Computed values

In2ScS4 (No. 166) by r2SCAN+D3(BJ) -> volume 24.0 Å³/atom
CuBSSe (Cc), +0.8% biaxial strain in the (100) plane by PET-OMAD-S (machine-learned potential) -> volume 15.2 Å³/atom
Al6N4PAs (No. 156) by optB88-vdW -> volume 14.0 Å³/atom
Ti2MnRh2CoAl2 (P-4m2) by N12 -> volume 12.9 Å³/atom
TiCdRb2O4 (No. 82) by HSE -> volume 19.0 Å³/atom
C12Cl8N4S2 (No. 12), pressure: 1 GPa by vdW-DF-C09 (remark: doubtful: it relaxed to a cell whose proportions differ from the given one's by over 8%) -> volume 14.9 Å³/atom
LaCo2B2 (I4/mmm), +1.5% uniaxial strain along [001] by GGA-PBEsol -> volume 12.9 Å³/atom
ordered Si1.5Sn0.5C (No. 156), pressure: 4 GPa by GGA-PBEsol -> volume 14.7 Å³/atom
SnBa (No. 63) by r²SCAN -> volume 39.9 Å³/atom; vs measured: volume 38.53 Å³/atom (diffraction)
GaZnCu2Te4 (No. 82), -1% [100] uniaxial strain by HSE -> volume 27.2 Å³/atom
Ti5Pt4Au (P4/mmm) by HSE12s -> volume 15.4 Å³/atom
ZnInSnN3 (Cc) by PET-OMAD-S (machine-learned potential) -> volume 14.1 Å³/atom